Simulation summary

Formula & Space group & Functional & Remark & Formation energy [eV/atom] & experiment \\
\hline
Ca3AlO & Pm-3m & LDA & - & -1.5 & - \\
discandium carbide (Sc2C) & Fd-3m, #227 & LDA & doubtful: it includes the strain energy of another functional's geometry & -0.5 & - \\
Ba4Cd2Sb3P & Cm & r2SCAN+rVV10 & - & -1.0 & - \\
CsRb2TeF & P4/mmm & SevenNet-l3i5 (machine-learned potential) & - & -1.7 & - \\
BeCuAgSiS4 & I-4, #82 & MACE-MPA-0 (machine-learned potential) & - & -0.5 & - \\
Ca2CdSbBi & Cmc21 & PBEsol & - & -0.8 & - \\
Rb2TlGaSe6 & Cm, #8 & LDA & - & -0.5 & - \\
BaRuF6 & R-3m, #166 & optPBE-vdW & - & -2.8 & - \\
TiNbMo2 & Fm-3m, #225 & PBEsol & - & -0.1 & - \\
In5As2Sb3 & R3m & BEEF-vdW & - & -0.1 & - \\
LuRuSn & P4/nmm, #129 & HSE06 & - & -0.7 & - \\
strontium titanium oxide (SrTiO3) & P21/m, #11 & r2SCAN+D3(BJ)-ATM & - & -3.4 & SrTiO3 (Pm-3m): formation enthalpy = -1671 kJ/mol (298 K, Kubaschewski's thermochemical tables) \\
InGaTe2S & Cm, #8 & PET-OMAD-S+D3(BJ) (machine-learned potential) & - & -0.3 & - \\
Cu2ZnGeSe3Te & Cm & PBEsol & - & -0.3 & - \\
PtRh2Al4 & Cmmm & rSCAN & doubtful: it includes the strain energy of another functional's geometry & -1.0 & - \\
Ag2CdGeS3Se & Cm & r2SCAN & - & -0.4 & - \\
Cd2YBiO6 & R3, #146 & MACE-MPA-0 (machine-learned potential) & - & -1.8 & - \\
Ni6SiAs & P4/mmm, #123 & r2SCAN & - & -0.3 & - \\
Cs2H4AsP & Imm2, #44 & RPA@r2SCAN & - & -0.3 & - \\
MgGe3O4 & I4mm, #107 & rVV10 & - & -1.5 & - \\
NbTi3 & I4/mmm, #139 & LDA & - & 0.1 & - \\
Hf2TiS2Se4 & C2/m & rev-vdW-DF2 & - & -1.4 & - \\
SbTaO4 & Pnc2, #30 & PBEsol & - & -2.2 & - \\
MgYRh4 & F-43m, #216 & PET-OMAD-S (machine-learned potential) & - & -0.5 & - \\